Computed values

- FeCoNi2 (space group Pmmm), -3% biaxial strain in the (001) plane, other dimensions held: DFT-PBEsol density of states within about 0.2 eV of the Fermi energy 0.871 states/eV per atom, avg. Fermi velocity v$_F$ 2.789 10⁵ m/s, spin polarisation of the electronic states near the Fermi level -60.44 %, maximum site-projected spin moment 2.519 μ_B, E$_{strained}$ − E$_{unstrained}$ 37.06 meV per atom, ⟨σ$_∥$⟩ (tension positive) -19.67 GPa
- Nb$_2$TaHfC$_4$ (space group P$\bar{6}$m2, #187), -1.5% [0001] uniaxial strain: DFT-PBEsol density of states within about 0.2 eV of the Fermi energy 0.315 states/eV per atom
- Au (space group R$\bar{3}$m, #166): DFT-PBEsol density of states within about 0.2 eV of the Fermi energy 0.291 states/eV per atom, avg. Fermi velocity v$_F$ 12.70 10⁵ m/s
- SnGe$_7$ (space group Cm, #8), sheared by +2.25% between the [010] and [100] axes: DFT-PBE density of states within about 0.2 eV of the Fermi energy 0.044 states/eV per atom, E$_{strained}$ − E$_{unstrained}$ 1.310 meV per atom, τ$_{shear}$ 0.732 GPa
- L11 PtCo: DFT-PBEsol density of states within about 0.2 eV of the Fermi energy 1.051 states/eV per atom, avg. Fermi velocity v$_F$ 3.956 10⁵ m/s, spin polarisation of the electronic states near the Fermi level -64.55 %, maximum site-projected spin moment 1.860 μ_B; vs measured: PtCo (P4/mmm): ordered moment 1.7 μB (powder, for Co, neutron diffraction)
- double perovskite Sr2FeCoO6 (space group Fm-3m): DFT-PBE density of states within about 0.2 eV of the Fermi energy 0.419 states/eV per atom, spin polarisation of the electronic states near the Fermi level -63.28 %, maximum site-projected spin moment 2.625 μ_B
- BaTaO3 (space group Pm-3m), +1.5% biaxial strain in the (111) plane: DFT-PBEsol density of states within about 0.2 eV of the Fermi energy 0.246 states/eV per atom
- C15b Ni$_5$Hf: DFT-PBEsol density of states within about 0.2 eV of the Fermi energy 1.098 states/eV per atom
- AuTe2I (space group Pmma): SCAN (remark: doubtful) density of states within about 0.2 eV of the Fermi energy 0.090 states/eV per atom
- Pb$_3$C$_2$Ge (space group Imm2, #44): LAK density of states within about 0.2 eV of the Fermi energy 0.155 states/eV per atom
- HgSnSTe (space group P4/mmm): MS2 density of states within about 0.2 eV of the Fermi energy 0.243 states/eV per atom, avg. Fermi velocity v$_F$ 7.821 10⁵ m/s
- NiAs-type CrTe, +1% [11$\bar{2}$0] uniaxial strain: DFT (r2SCAN) density of states within about 0.2 eV of the Fermi energy 0.363 states/eV per atom, avg. Fermi velocity v$_F$ 4.158 10⁵ m/s, spin polarisation of the electronic states near the Fermi level 99.86 %, maximum site-projected spin moment 3.852 μ_B, E$_{strained}$ − E$_{unstrained}$ 0.309 meV per atom, uniaxial tensile stress (negative in compression) 0.439 GPa; vs measured: unstrained CrTe (NiAs type, P63/mmc): ordered moment 2.45 μB (for Cr)